First-principles data

When SnSiO4 (Pnc2) is calculated with HSE06@PBE, the calculated E_gap is 4.5 eV. We ran GFN1-xTB (tight binding) on SnSi3 (R3m, No. 160) and found that its volume per atom is 24 Å³ per atom. We ran DFT (PBE) on a neutral Na vacancy in rock-salt NaCl (Fm-3m) (32-atom cell) (remark: doubtful: the moment doesn't fit the electron count, so bands are partly filled on this k-mesh) and found that its net magnetic moment of the simulation cell (spin only) is 0.877 μB and its largest single-site spin moment (m_max) is 0.074 μB. We ran DFT (PBE) on alpha-LiAlO2 (R-3m) and found that its unit-cell edge length a is 2.830 Å, its c is 14.36 Å, its ρ is 3.298 g cm⁻³, its mean NN distance is 1.981 Å and its shortest nearest-neighbor distance is 1.932 Å. Experimentally, it has a = 2.799, c = 14.18 Å (α) and a density of 3.41 g/cm³ (α). When the (0001) surface of omega-Zr (P6/mmm) (14.5 Å film) is calculated with DFT (PBEsol), the density of states within about 0.2 eV of the Fermi energy is 1.202 states/eV per atom. We ran LAK on wurtzite cadmium sulfide (P63mc, No. 186) and found that its calculated E_gap is 2.0 eV. Experimentally, it has a band gap of 2.4 eV (bulk). We ran DFT (PBE) on the CoPd (10-10) surface (R-3m, No. 166) (thickness t = 6.2 Å) and found that its surface formation energy is 1.6 J m-2. When the NaKCl2 (11-20) surface (R-3m, No. 166) (thickness t = 6.4 Å) is calculated with DFT (PBE), the mean NN distance is 2.863 Å, the slab thickness between the outermost nuclei is 4.507 Å and the shortest nearest-neighbor distance is 2.766 Å. When Sc3Al2N5 (Immm, No. 71) is calculated with PET-OMat-S+D3(BJ) (machine-learned potential), the polycrystalline shear modulus in the Voigt-Reuss-Hill approximation is 159.7 GPa, the Hill-averaged Young's modulus is 387.4 GPa, the ν_VRH is 0.212, the longitudinal sound velocity vl (polycrystalline) is 10.13 km s⁻¹, the S-wave velocity of the polycrystalline material is 6.120 km s⁻¹ and the Debye temperature (elastic) is 932.5 K. We ran DFT (PBEsol) on the MgHgTe2 (11-20) surface (R3m, No. 160) (thickness t = 6.9 Å) and found that its ionization energy is 5.3 eV. When the (11-20) surface of ZrSiC2 (P63mc) (6.6 Å film) is calculated with DFT (PBE), the ionization energy is 3.5 eV. When the Si3CGe2 (11-20) surface (P3m1, No. 156) (thickness t = 3.6 Å) is calculated with DFT (PBEsol), the ionization energy is 4.9 eV. We ran DFT (LDA) on In2Ga2P3As (Pmm2) and found that its calculated largest energy gap near the Fermi level is 0.438 eV and its calculated energy gap between occupied and unoccupied states is 0.438 eV. When TaNbN2 (Pmm2, No. 25) is calculated with DFT (PBEsol), the formation energy is -1.4 eV per atom. We ran vdW-DF2 on BaPbCaWO6 (I-4, No. 82) (remark: doubtful) and found that its harmonic mean of the directional hole effective masses is 2.866 mₑ. We ran DFT (r2SCAN) on Ga6Al2P7As (P3m1, No. 156) and found that its unit-cell edge length a is 3.864 Å and its c is 25.48 Å. When CsI3 (cesium triiodide) (Pnma, No. 62) is calculated with DFT (LDA), the calculated E_gap is 1.7 eV. Experimentally, CsI3 (Pnma) has a band gap of 1.79 eV (single crystal). When a F-on-C substitution (next to 4 Mo and 2 W) in WMoC (Pnc2, No. 30) (doped with 25% fluorine) is calculated with r2SCAN+rVV10, the density of states within about 0.4 eV of the Fermi energy is 0.574 states/eV per atom. When a neutral Ga vacancy in GaAlP2 (P-4m2) (32-atom cell, from the pure elements) is calculated with PET-OMat-S (machine-learned potential), the energy of formation is 4.5 eV. When B-type scandium oxide (C2/m, No. 12) is calculated with rigid-ion Morse (force field), the volume per atom is 12 Å³ per atom. Experimentally, Sc2O3 (Ia-3) has a volume of 11.92 Å³/atom (diffraction). When a Sc-on-Zr substitution in zirconium carbosulfide MAX phase (P63/mmc, No. 194) (substituted fraction x = 1/16) is calculated with DFT (r2SCAN), the energy of substitution is -0.1 eV. We ran HSE06@PBE on a freestanding sheet of In5GaSe6 (Cm, No. 8) (2L) (remark: doubtful) and found that its conduction band minimum below the vacuum level is 4.2 eV. When Hf3ZrC2N2 (Pmm2, No. 25) is calculated with DFT (PBEsol), the density of states within about 0.4 eV of the Fermi energy is 0.200 states/eV per atom. When a P-on-S substitution in a sheet of Ta4SeS (substituted fraction x = 1/4) is calculated with DFT (PBE) (remark: doubtful), the vacuum work function is 3.7 eV. When the (11-20) surface of delafossite AgAlO2 (R-3m) (5.8 Å film) is calculated with DFT (PBE), the surface formation energy is 1.0 J m-2. When Sc2InN3 (Immm, No. 71) is calculated with DFT (r2SCAN), the unit-cell edge length a is 3.230 Å, the unit-cell parameter b is 4.558 Å, the c is 9.621 Å, the ρ is 5.785 g cm⁻³, the mean NN distance is 2.238 Å and the mean In–neighbor distance (6 nearest neighbors) is 2.315 Å. We ran DFT (PBEsol) on B31 manganese phosphide and found that its density of states within about 0.2 eV of the Fermi energy is 0.542 states/eV per atom, its degree of spin polarisation around EF is -46.47 % and its largest single-site spin moment (m_max) is 1.463 μB. Measurements on it find an ordered moment of 1.29 μB (for Mn, roughly, in the ferromagnetic phase). When a sheet of TaS2 is calculated with DFT (r2SCAN) (remark: doubtful), the density of states within about 0.4 eV of the Fermi energy is 0.606 states/eV per atom. When Ga5AlN6 (P31m, No. 157) is calculated with PET-OMAD-S (machine-learned potential), the formation energy is -0.8 eV per atom. When the (100) surface of YMnAl (P4/nmm) (8.4 Å film) is calculated with DFT (PBEsol), the density of states within about 0.2 eV of the Fermi energy is 0.886 states/eV per atom, the degree of spin polarisation around EF is -18.70 % and the largest single-site spin moment (m_max) is 2.493 μB. When a freestanding sheet of Sb2STe2 is calculated with rSCAN (remark: doubtful), the conduction band minimum below the vacuum level is 4.9 eV. When substitutional Bi in trigonal tellurium (substituted fraction x = 1/27) is calculated with PBE+D3(BJ) (remark: doubtful), the energy of substitution is -0.1 eV.